DFT results

Compound  Space group  Functional  Enthalpy of formation [eV atom⁻¹]  observed
dicopper tin trisulfide (Cu2SnS3)  Cc  DFT (PBEsol)  -0.37  formation enthalpy = -264 kJ/mol, or -0.456 eV per atom (from its formation enthalpy from sulphides)